| formula | space group | case | theory | remark | result | expt. |
|---|---|---|---|---|---|---|
| C15 HfV2 | Fd-3m | - | DFT-r2SCAN | - | ΘD 255 K | Debye temperature 187 K (Laves phase, calorimetric) |
| scheelite-type INaO4 | - | - | HSE06+D3 | - | formation energy -0.63 eV atom⁻¹ | formation enthalpy -429.3 kJ/mol (298.15 K) |
| BaAg2SnS4 | I222 | - | r2SCANh | - | cell parameter a 6.856 Å; unit cell dimension b 7.229 Å; c-axis length 8.184 Å | a = 6.885, b = 7.122, c = 8.136 Å (single crystal, single-crystal X-ray diffraction, on the paper's own axes) |
| monoclinic Eu2O12W3 | C2/c | - | r2SCANh | - | calculated smallest direct gap 2.22 eV | - |
| dolomite CaMg(CO3)2 | R-3 | - | rev-vdW-DF2 | - | compression modulus 94 GPa | bulk modulus 94.8 GPa (trigonal, 298 K, adiabatic, Hill average from measured single-crystal stiffnesses, ultrasonic pulse) |
| cryolite (AlF6Na3) | - | - | PBE+D3 | - | static εr 6.6 | static permittivity 6 (bulk value) |
| TlSe-type InSe2Tl | - | - | r2SCANh | - | volume per atom 28.8 A^3/atom | volume 27.90 Å³/atom (diffraction) |
| orthorhombic Cr2MgO4 | Cmcm | - | revTPSS | - | m_spin(Cr) 2.26 μB | Cr2MgO4 (phase not stated): ordered moment 2.63 μB (for Cr, 4.2 K) |
| AlCNb2 MAX phase | - | - | AM05 | - | volume per atom 14.3 A^3/atom | - |
| half-Heusler HfNiSn | F-43m | - | MACE-MPA-0 (a learned potential that was trained on PBE), at its own relaxed structure and not DFT's | - | volume per atom 19.0 A^3/atom | volume 18.77 Å³/atom (diffraction) |
| spinel CdCr2Se4 | Fd-3m | on the r2SCAN+D4 structure | DFT-HSE06 | on the structure from r²SCAN+D4, of the electrons alone, at long wavelengths | n 2.96; optical anisotropy Δn 0.000 | refractive index 3.02 (spinel, 298 K) |
| orthorhombic Ba3Gd2P4S16 | Pbcn | - | rev-vdW-DF2 | - | cell parameter a 19.087 Å; unit cell dimension b 10.264 Å; c-axis length 12.650 Å | a = 19.127, b = 10.28, c = 12.648 Å (293 K, diffraction, on the paper's own axes) |
| beta-CdO3Te | - | - | SCAN | - | volume per atom 15.0 A^3/atom | volume 14.95 Å³/atom (293 K, diffraction) |
| orthorhombic Bi2Nb2O9Sr | - | - | revPBE+D3 | - | formation energy -2.24 eV atom⁻¹ | - |
| tetragonal CuGd2O4 | I4/mmm | - | DFT-r2SCAN | - | formation energy -2.88 eV atom⁻¹ | - |
| monoclinic LaO4P | P21/c | - | DFT-HSE06 | - | static εr 12.0 | static permittivity 10.4 (polycrystal, microwave resonance) |
| Cs2CO3 | P21/c | - | DFT-r2SCAN | - | formation energy -1.88 eV atom⁻¹ | formation enthalpy -1119 kJ/mol (298 K) |
| orthorhombic BaF4Mn | Cmc21 | - | rev-vdW-DF2, Reuss's bound, as under hydrostatic pressure | - | compression modulus 50 GPa | - |
| BGO (Bi4Ge3O12) | - | - | rev-vdW-DF2 | - | volume per atom 15.5 A^3/atom | volume 15.22 Å³/atom (diffraction) |
| Ca2Ge | Pnma | - | RPBE | - | formation energy -0.58 eV atom⁻¹ | - |
| CuSiO3·H2O dioptase | - | - | PBE0 | - | aggregate shear modulus 45.3 GPa; polycrystalline Young's modulus E 118 GPa; isotropic Poisson's ratio 0.301; C11 160 GPa; C12 72.4 GPa; C13 61.8 GPa | - |
| La2Ti2O7 | P21 | - | BEEF-vdW | - | volume per atom 13.2 A^3/atom | volume 12.65 Å³/atom (diffraction) |
| delta-CsI3Pb | - | - | SCAN | - | cell parameter a 10.592 Å; unit cell dimension b 4.829 Å; c-axis length 17.932 Å | a = 10.45, b = 4.796, c = 17.76 Å (295 K, diffraction, on the paper's own axes) |
| perovskite KZnF3 | Pm-3m | - | DFT-PBEsol | - | calculated VBM–CBM gap 3.71 eV | - |
| orthorhombic CsCuS3Zr | Cmcm | - | revTPSS | - | volume per atom 23.8 A^3/atom | - |
| orthorhombic Al2BeO4 | Pnma | r2SCAN-D4 optimized structure | DFT-r2SCAN | - | ε_inf 2.98 | - |
| hexagonal As2In2Sr | P63/mmc | - | RPBE | - | cell parameter a 4.354 Å; c-axis length 18.569 Å | a = 4.222, c = 18.11 Å (hexagonal EuIn2P2 type, single crystal, 200 K, single-crystal X-ray diffraction) |
| triclinic Ag6Mo10O33 | P-1 | - | HSE06+D3 | - | ε_inf 4.30 | - |
| orthorhombic Na2O3Si | Cmc21 | - | revPBE+D3 | - | formation energy -2.38 eV atom⁻¹ | formation enthalpy -360.4 kcal/mol (single crystal, 298 K) |
| c-O2Zr | - | - | RPBE | - | cell parameter a 5.150 Å | a = 5.065 Å (cubic) |
| orthorhombic CaN2Si | Pbca | - | HSE06+D3 | - | calculated VBM–CBM gap 4.94 eV | optical gap 4.5 eV (at an unstated temperature, by diffuse reflectance) |
| monoclinic Ga2Se3 | - | using the r²SCAN-relaxed structure | DD-RSH-CAM with spin-orbit coupling | - | calculated smallest direct gap 2.46 eV | band gap 1.98 eV (β, 300 K, electrical) |